Calculated properties

Calculations on NaBrF2 [P63/mmc] with HSE06 hybrid DFT yield a calculated band gap of 3.2 eV. Calculations on SnCl3 [C2/m] (8 GPa) with TASK (remark: doubtful: the cells may differ in a second way, such as a distortion that only some of them made, so their differences needn't come from the stated change) yield a calculated band gap of 2.4 eV. Calculations on ordered Sc0.25Ga0.5Al0.25N [Pmm2] with HSE06 hybrid DFT yield a calculated band gap of 3.7 eV. Calculations on Li2TlGaTe4 [I-4] (+1% [001] uniaxial strain) with PBEsol+D3 yield a calculated band gap of 1.0 eV. Calculations on Na2TeO4 [I-42m] with HSE12s yield a calculated band gap of 5.1 eV. Calculations on AgNCO [P21/m] (-3% uniaxial strain along [100]) with HSE06+D3 yield a calculated band gap of 4.4 eV. Experiment gives unstrained VRu (CsCl type, Pm-3m) a band gap of 0 eV (a metal, no gap). With GW (G0W0 from PBEsol), we obtain for B2 VRu [Pm-3m] (+1.5% uniaxial strain along [111]) a calculated band gap of 0.0 eV. With HSE06 hybrid DFT, we obtain for Rb2TeO3 [P321] (+1.5% biaxial strain in the (0001) plane, other dimensions held) a calculated band gap of 4.8 eV. Measurements on MoSSe (P3m1) find an optical gap of 1.78 eV (film, 1 layer, 0 K, photoluminescence of the neutral exciton). Calculations on MoSSe [Cm] ((100) plane strained biaxially by +1.5%) with HSE06+D3(BJ) yield a calculated band gap of 1.1 eV. As measured, Al0.25Ga0.25In0.5P (alloy, F-43m) has a band gap of 2.25 eV (disordered alloy, at direct-indirect crossover composition). With GW (G0W0 from HSE06), we obtain for In2GaAlP4 [Pmm2] a calculated band gap of 2.3 eV. With HSEsol, we obtain for ordered Ga0.2Al0.8P0.2Sb0.8 [R3m] ((0001) plane strained biaxially by +2%) a calculated band gap of 0.7 eV. With HSE06 hybrid DFT, we obtain for ordered LiCd0.5Zn0.5P [R3m] a calculated band gap of 1.8 eV. With r2SCAN meta-GGA, we obtain for Sr2CdS3 [Immm] a calculated band gap of 2.6 eV. With DD-RSH-CAM, we obtain for ordered Na0.5Cs0.5CaCl3 [R3] (at the lattice parameters of NaSr2CsCl6) a calculated band gap of 8.6 eV. With GW (G0W0 from PBE), we obtain for beta-NaS [P63/mmc] (+3% biaxial strain in the (0001) plane, other dimensions held) a calculated band gap of 3.0 eV. Calculations on ordered CdI1.5Cl1.5 [C2] with N12 yield a calculated band gap of 2.4 eV.